{"compound": "CuAsTe3", "space_group": "Cmc21", "system": "(010) surface, 9.3 Å thick film", "method": "DFT-PBEsol", "calculated Eg [eV]": 0.0}
{"compound": "ordered Zr0.5Ti0.5B2", "space_group": "P6/mmm", "system": "(11-20) surface, 4.6 Å thick film", "method": "DFT-HSE06", "calculated Eg [eV]": 0.0}
{"compound": "LaAuS2", "space_group": "Pmma", "system": "(001) surface, 5.8 Å thick film", "method": "HISS", "calculated Eg [eV]": 2.1}
{"compound": "ordered BaTe0.25Se0.75", "space_group": "Im-3m", "method": "PBEsol0", "calculated Eg [eV]": 2.4}
{"compound": "Ti3Ge", "space_group": "Cmcm", "system": "(110) surface, 10.0 Å thick film", "method": "DFT-PBEsol", "calculated Eg [eV]": 0.0}
{"compound": "Mg2CdZnO4", "space_group": "I-42m", "method": "DFT (LDA)", "calculated Eg [eV]": 1.2}
{"compound": "Ba2Ga2Al2Se7S", "space_group": "Cm", "method": "DFT-HSE06", "calculated Eg [eV]": 3.0}
{"compound": "Cs2NaTiBr6", "system": "(110) film, about 8 Å thick", "method": "DFT-HSE06", "calculated Eg [eV]": 2.8}
{"compound": "Ir6Al2B", "space_group": "Fm-3m", "system": "(111) surface, 13.6 Å thick film", "method": "DFT-PBEsol", "calculated Eg [eV]": 0.0}
{"compound": "NaCl", "system": "(001) surface, 5.6 Å thick film", "method": "HSE06@PBE", "calculated Eg [eV]": 6.4, "lab value": "bulk NaCl (Fm-3m): band gap = 8.97 eV"}
{"compound": "Mg5La6Ag", "space_group": "Cmmm", "method": "DFT-r2SCAN", "calculated Eg [eV]": 0.0}
{"compound": "ScPd2Ga", "space_group": "Fm-3m", "system": "(110) surface, 20.0 Å thick film", "method": "DFT (LDA)", "calculated Eg [eV]": 0.0}
{"compound": "Zn2ZrGe2", "space_group": "Cmcm", "method": "HISS", "calculated Eg [eV]": 0.0}
{"compound": "TiTaIn2", "space_group": "P4/mmm", "method": "PBEsol+DMFT", "calculated Eg [eV]": 0.0}
{"compound": "HfZrCSb", "space_group": "P-3m1", "system": "(11-20) surface, 6.8 Å thick film", "method": "HSE12s", "calculated Eg [eV]": 0.0}
{"compound": "Zn3Se2Te", "space_group": "P63mc", "system": "(10-10) surface, 7.1 Å film", "method": "DFT-HSE06", "calculated Eg [eV]": 2.4}
{"compound": "MoSSe", "space_group": "R3m", "system": "2D sheet, N = 4 layers", "method": "HSE06+D3", "calculated Eg [eV]": 1.4, "lab value": "MoSSe (Janus 1H monolayer, P3m1): optical gap = 1.75 eV (monolayer, 77 K, photoluminescence)"}
{"compound": "Y2RhZn6", "space_group": "P-3m1", "method": "HSE12s", "calculated Eg [eV]": 0.0}
{"compound": "MnV2S6", "space_group": "C2/m", "system": "2D sheet, 1L", "method": "PBEsol+DMFT", "calculated Eg [eV]": 0.0}
{"compound": "Ni2AuCuPb4", "space_group": "P2/m", "method": "SOGGA", "calculated Eg [eV]": 0.0}
{"compound": "Ru2PtAg", "space_group": "R3m", "system": "(11-20) surface, 5.4 Å film", "method": "DFT-HSE06", "calculated Eg [eV]": 0.0}
{"compound": "FrCdP", "space_group": "P4/nmm", "system": "(100) surface, 6.7 Å film", "method": "HSEsol+SOC", "calculated Eg [eV]": 0.8}
{"compound": "Zn2Hg2SeTe3", "space_group": "Cm", "method": "DFT-HSE06", "calculated Eg [eV]": 0.4}
{"compound": "YZn2Sn2", "space_group": "Cmcm", "system": "(001) surface, 8.6 Å thick film", "method": "DFT (LDA)", "calculated Eg [eV]": 0.0}
{"compound": "InGa5N6", "space_group": "C2", "method": "TASK", "calculated Eg [eV]": 2.2}
{"compound": "ordered Ta0.2Nb0.8", "space_group": "I4/m", "system": "(001) surface, 9.8 Å thick film", "method": "DFT-PBEsol", "calculated Eg [eV]": 0.0}
{"compound": "CdMg3S3Se", "space_group": "Amm2", "method": "DFT-HSE06", "calculated Eg [eV]": 3.0}
{"compound": "K2Ag2GeS4", "space_group": "Fddd", "system": "(001) surface, 15.5 Å film", "method": "DFT-PBEsol", "calculated Eg [eV]": 1.8}
{"compound": "SrAg2Si2", "space_group": "Fmmm", "method": "DFT-PBEsol", "calculated Eg [eV]": 0.0}
{"compound": "MgCu2Zn4", "space_group": "R-3m", "system": "(0001) surface, 6.2 Å thick film", "method": "DFT-HSE06", "calculated Eg [eV]": 0.0}
{"compound": "Nb3Pd2", "space_group": "I4/mmm", "method": "DFT-HSE06", "calculated Eg [eV]": 0.0}
{"compound": "Pd8Cu2In", "space_group": "C2/m", "system": "(001) surface, 11.8 Å film", "method": "DFT-HSE06", "calculated Eg [eV]": 0.0}